Formula	Space group	Case	Theory	Result	expt.
monoclinic Mo2ZrO8	C2/c, monoclinic	uniaxial [100] strain of +2%	GW (G0W0 from r2SCAN)	calculated Eg^dir 4.678 eV	-
Ca5SrO6	C2/m, monoclinic	-	HSE12+SOC	calculated Eg^dir 5.978 eV; directionally averaged hole effective mass (harmonic mean) 0.893 m_e	-
GaInS3	P21/m, monoclinic	-	MVS	calculated Eg^dir 2.725 eV	GaInS3 (P61): band gap 2.73 eV (imaging spectroscopic ellipsometry)
tetragonal perovskite TiPbO3	-	+4.5% biaxial strain in (110), no Poisson relaxation	r2SCAN meta-GGA	calculated Eg^dir 2.973 eV	-
RhNaTe2	R3m, rhombohedral	-	r2SCAN meta-GGA	calculated Eg^dir 0.789 eV	-
CsRbHCl	R3m	-0.8% biaxial strain in the (0001) plane	LC-ωPBE	calculated Eg^dir 9.716 eV; E(ε) − E(0) 0.261 meV per atom; average in-plane normal stress (+ tensile, − compressive) -0.152 GPa	-
PbMg3SeTe3	Pmm2	-	HISS	calculated Eg^dir 2.569 eV	-
SnHgCuAgSe4	I-4, tetragonal	-	r2SCAN0	calculated Eg^dir 1.020 eV	-
GeSiO4	Cmmm, orthorhombic	at a pressure of 16 GPa	WC	calculated Eg^dir 3.597 eV	-
Cd3Zn2SSe4	Imm2, orthorhombic	-	DFT (PBEsol)	calculated Eg^dir 0.782 eV	-
InAl4N5	Imm2	-	HSE06 hybrid DFT	calculated Eg^dir 3.434 eV	Al0.8In0.2N (alloy, P63mc): band gap 4.24 eV (film, along c, 300 K, spectroscopic ellipsometry)
ZnSrO2	P3121, trigonal	at the lattice parameters of BaZnO2	HSE06 hybrid DFT	calculated Eg^dir 3.452 eV	ZnSrO2 (Pnma): band gap 3.95 eV (nanostructure, optical absorption edge)
AlGa2N3	Imm2	-	HSE06 hybrid DFT	calculated Eg^dir 3.774 eV	AlGa2N3 (alloy, P63mc): band gap 4.09 eV (film, photoluminescence peak)
Al4NP2As	Pmm2, orthorhombic	-	DFT (PBEsol)	calculated Eg^dir 0.767 eV	-
GaSeI	P21/m, monoclinic	-	HSE06+D3	calculated Eg^dir 1.890 eV	-
SnGe5N8	F-43m, cubic	+1.6% (001) biaxial strain	HISS	calculated Eg^dir 3.713 eV	-